RuO2 in I41/amd by LAK (remark: doubtful: it includes the strain energy of another functional's geometry) -> energy difference ΔE vs. the rutile-type polymorph 207.6 meV atom⁻¹
monoclinic yttrium scandium nitride (Y2Sc3N5) in C2/m by DFT (PBE) (remark: doubtful: it includes the strain energy of another functional's geometry) -> ΔHf -2.01 eV per atom
ZnHgS2 in P-4m2, +0.75% uniaxial strain along [100] by DFT (PBEsol) (remark: without LO-TO splitting) -> highest phonon wavenumber at q = 0 (without LO–TO splitting) 298 cm-1
hexagonal titanium molybdenum aluminum carbide (Ti2MoAlC2) in P63mc, under biaxial strain of -3% in the (11-20) plane by DFT (PBE) -> density of electronic states g(E) within roughly 0.4 eV on either side of the Fermi level 0.343 states/eV per atom, E_strained − E_unstrained 29.79 meV atom⁻¹, average in-plane normal stress (+ tensile, − compressive) -13.17 GPa
hexagonal LiNbNCl in P-6m2 by DFT (PBE) (remark: doubtful: it includes the strain energy of another functional's geometry) -> ΔHf -0.86 eV per atom
rhombohedral magnesium metagermanate in R32, under biaxial strain of -2.4% in the (0001) plane by hybrid DFT (HSE06) -> calculated band gap 5.11 eV [experiment: unstrained MgGeO3 (Pbca): optical gap = 5.68 eV (polycrystal, 295 K, diffuse reflectance)]
Hg2Cd5S6Te in R3m by PBE+D3 -> ΔHf -0.51 eV per atom
tetragonal potassium tantalum niobium oxide (K2TaNbO6) in P4/mmm, at p = 8 GPa by DFT (PBEsol) (remark: without LO-TO splitting) -> highest phonon wavenumber at q = 0 (without LO–TO splitting) 876 cm-1
CuPt-ordered GaAlAs2, uniaxial strain ∥ [0001]: -1.5% by DFT (PBEsol) -> average volume per atom 22.8 Å³ per atom
CdZn5S4Se2 in P3m1 by MACE-MPA-0+D3(BJ) (machine-learned potential) -> average volume per atom 21.5 Å³ per atom
tetragonal yttrium orthotantalate in P-4m2 by LDA (VWN) (remark: doubtful) -> effective mass of electrons 0.65 m_e
tetragonal bismuth(III) oxybromide, [100] axis strained by +1.5%, remaining dimensions unchanged by rev-vdW-DF2 -> E_strained − E_unstrained 1.494 meV atom⁻¹, uniaxial tensile stress (negative in compression) 1.682 GPa
hexagonal potassium nonachlorodimolybdate(III) in P63/mmc by DFT (PBE) (remark: without LO-TO splitting) -> highest phonon wavenumber at q = 0 (without LO–TO splitting) 340 cm-1
monoclinic BiSbSe3 in Cm, at p = 3 GPa by PBE+D3(BJ) -> unit-cell parameter a 14.33 angstrom, lattice parameter b 3.944 angstrom, c-axis lattice parameter 8.788 angstrom, D_calc 7.604 g cm⁻³, average nearest-neighbour interatomic distance 2.722 angstrom, d_min(Se–first shell) 2.651 angstrom
BaCrOF4 in Fdd2 by PBE+U -> unit-cell parameter a 7.987 angstrom, lattice parameter b 27.70 angstrom, c-axis lattice parameter 7.513 angstrom
rhombohedral InAl4As3Sb2 in R3m by DFT (PBE) -> effective mass of electrons 0.08 m_e
L12 Fe3Ge, uniaxial strain ∥ [110]: -1.5% by DFT (r2SCAN) (remark: doubtful) -> E_strained − E_unstrained 1.888 meV atom⁻¹, uniaxial tensile stress (negative in compression) -3.320 GPa
In3GaP3As in R3m, -1% biaxial strain in the (0001) plane by DFT (PBEsol) -> unit-cell parameter a 4.074 angstrom, c-axis lattice parameter 40.70 angstrom, D_calc 4.956 g cm⁻³, average nearest-neighbour interatomic distance 2.478 angstrom, d_min(P–first shell) 2.354 angstrom, longest center-to-vertex distance in the P coordination polyhedron 2.544 angstrom
orthorhombic platinum nickel silicide (PtNi3Si4) in Cmmm by DFT (PBE) -> density of electronic states g(E) within roughly 0.2 eV on either side of the Fermi level 0.330 states/eV per atom
h-BN in P63/mmc, -1.5% uniaxial strain along [1-100] by GFN1-xTB (tight binding) (remark: doubtful) -> hole effective mass mh* harmonically averaged over directions 1.239 m_e
trigonal Nb6CN2 in P-3m1, under biaxial strain of -3% in the (0001) plane by MACE-MPA-0 (machine-learned potential) -> E_strained − E_unstrained 31.12 meV atom⁻¹, average in-plane normal stress (+ tensile, − compressive) -12.21 GPa
zinc-blende BP in F-43m by DFT (r2SCAN) -> isotropic Poisson ratio (VRH) 0.119, theoretical Vickers hardness (Hv, empirical model) 26.19 GPa, longitudinal sound speed in the polycrystalline material 11.62 km/s, transverse sound velocity vt of the polycrystalline aggregate 7.645 km/s, Debye temperature from elastic constants 1098 K [experiment: Poisson's ratio = 0.19, microindentation hardness = 37 GPa (sphalerite, low-temperature form), Debye temperature = 985 K]
PtPdIn2 in C2/m by DFT (PBE) -> D_calc 11.74 g cm⁻³, average nearest-neighbour interatomic distance 2.821 angstrom, unit-cell parameter a 8.776 angstrom, lattice parameter b 3.154 angstrom, c-axis lattice parameter 5.544 angstrom, interaxial angle β in the conventional cell 101.8 °
K3NiF5 in P4/mbm by PBE+U -> unit-cell parameter a 7.138 angstrom, c-axis lattice parameter 6.298 angstrom